Computed values

[r2SCAN] AlCrVO₇ (P1̄, #2): mean atomic volume = 12.7 Å^3/atom
[r2SCAN+rVV10] CdTe (P42/mnm): mean atomic volume = 36.4 Å^3/atom; vs observed: CdTe (F-43m): volume = 34.01 Å³/atom (diffraction)
[r2SCAN+rVV10] CuAl3Te5 (C2221): mean atomic volume = 29.4 Å^3/atom
[r2SCAN+rVV10] Hg₂TeSe (P3₂21, #154): mean atomic volume = 28.6 Å^3/atom
[r2SCAN+rVV10] CsTl₄F₅ (I4, #79): mean atomic volume = 22.2 Å^3/atom
[PBE] A15 Ti₃Ir: mean atomic volume = 15.8 Å^3/atom; vs observed: volume = 15.64 Å³/atom (diffraction)
[HSE06] half-Heusler LuNiBi: mean atomic volume = 21.4 Å^3/atom
[PBE] rock salt HgS (Fm3̄m, #225): mean atomic volume = 21.6 Å^3/atom; vs observed: HgS (F-43m): volume = 25.05 Å³/atom (diffraction)
[r2SCAN] Hf6CoBi2 (P-62m): mean atomic volume = 21.2 Å^3/atom
[r2SCAN] AlPO₄ (P3̄, #147): mean atomic volume = 24.7 Å^3/atom; vs observed: AlPO4 (P3221): volume = 12.88 Å³/atom (298 K, diffraction)
[PBEsol] CdPoO3 (Pna21): mean atomic volume = 14.2 Å^3/atom
[r2SCAN+D4] BCl₃ (P6₃/m, #176): mean atomic volume = 25.8 Å^3/atom; vs observed: volume = 26.21 Å³/atom (diffraction)
[PBE] Li3InF6 (R3): mean atomic volume = 11.2 Å^3/atom
[PBE] NbCo₃B₄ (P6₃/m, #176): mean atomic volume = 8.8 Å^3/atom
[r2SCAN+U] ScZr₂V₂F₁₅ (R3c, #161): mean atomic volume = 16.3 Å^3/atom
[r2SCAN+U+rVV10] LiMnTiBr₆ (P312, #149): mean atomic volume = 26.2 Å^3/atom
[r2SCAN+rVV10] IO₃ (C2/m, #12): mean atomic volume = 13.8 Å^3/atom
[r2SCAN] ZnThN₂ (Pna2₁, #33): mean atomic volume = 15.7 Å^3/atom
[r2SCAN+U] BaFe(PO₄)₂ (C2/m, #12): mean atomic volume = 13.5 Å^3/atom
[r2SCAN] SrMn₃O₆ (R3, #146): mean atomic volume = 11.1 Å^3/atom
[r2SCANh] VO₂ (P2₁/c, #14): mean atomic volume = 10.9 Å^3/atom; vs observed: volume = 9.84 Å³/atom (diffraction)
[r2SCAN] KGdPt6B2 (P6/mmm): mean atomic volume = 19.9 Å^3/atom
[r2SCAN] SrZnAsH (P3m1): mean atomic volume = 18.6 Å^3/atom
[r2SCAN+rVV10] TaO₂F (P2₁/c, #14): mean atomic volume = 12.3 Å^3/atom
[r2SCAN+rVV10] Cs₂BeCrCl₆ (P1̄, #2): mean atomic volume = 27.6 Å^3/atom
[r2SCAN+U+rVV10] CoThI₆ (P3̄1c, #163): mean atomic volume = 40.3 Å^3/atom
[r2SCAN+rVV10] Rb₂Au₂P₂Se₆ (C2/m, #12): mean atomic volume = 27.7 Å^3/atom
[r2SCAN+rVV10] Cs2SiF6 (Fm-3m): mean atomic volume = 18.8 Å^3/atom; vs observed: volume = 19.52 Å³/atom (diffraction)
[r2SCAN] layered perovskite NaLaTiO₄: mean atomic volume = 13.2 Å^3/atom
[r2SCAN] ThGeO₄ (P4/nbm, #125): mean atomic volume = 12.6 Å^3/atom; vs observed: ThGeO4 (I41/amd): volume = 14.24 Å³/atom (diffraction)
[HSE06] LaAl(BO₃)₂ (R32, #155): mean atomic volume = 10.6 Å^3/atom
[HSE06] NaCuSe (F4̄3m, #216): mean atomic volume = 18.9 Å^3/atom; vs observed: NaCuSe (P4/nmm): volume = 19.11 Å³/atom (diffraction)